BaTaNbO6 (P-6); PBEsol; mean linear thermal expansion at 300 K in the full quasi-harmonic approximation by PBEsol 4.8 10⁻⁶/K; share of the other modes' expansion at 300 K that stiffening modes cancel, by PBEsol 33 %
Sc2Se3 (C2/m); r2SCAN; density 4.49 g/cm³; energy above competing phases -98 meV/atom; cohesive energy 5.10 eV/atom; vs experiment: Sc2Se3 (Fddd): cohesive energy 4.91 eV per atom (heats of formation); Sc2Se3 (Sc2S3 type, orthorhombic, Fddd): density 4.55 g/cm³ (298 K)
CaPt3B2 (P6/mmm); r2SCAN; least plasma energy over polarisations 3.73 eV; share of sunlight that a flat surface absorbs 37 %; plasmonic quality −ε1/ε2 at 800 nm 0.75; reflectance at 800 nm 63 %; transmittance of daylight through a film 10 nm thick 37 %; contrast of the reflectance between polarisations at 800 nm 35 points
Lu4PbC2Sb (P-6m2), pair: Pb Sb; a learned potential, in random cells that it relaxed and DFT didn't; ordering energy by a learned potential -3 meV per atom
MgCdZnP2 (P2/m); r2SCAN; static dielectric constant 46.5
LiZn2BO4 (Pmn21); HSE06; theoretical least direct gap 4.98 eV
Rb2K2CdP2 (R-3m); r2SCAN+rVV10; volume 37.6 Å³/atom
Zr3O4F4 (I-42m); r2SCAN; net magnetic moment 0.00 μB/atom
Rb3F5 (P4/mmm); r2SCAN; net magnetic moment 0.00 μB/atom
TaS2 (C2/m); optB86b-vdW; formation energy -1.11 eV/atom; vs experiment: TaS2 (P63/mmc): formation enthalpy -354 kJ/mol (powder, Kubaschewski's thermochemical tables)
BaPdSn (P213); PBE; density 6.44 g/cm³; energy above competing phases -66 meV/atom; cohesive energy 3.67 eV/atom; states at Fermi level 0.24 per eV per atom
Ag2SiP2 (I-42d); r2SCAN+rVV10; volume 18.1 Å³/atom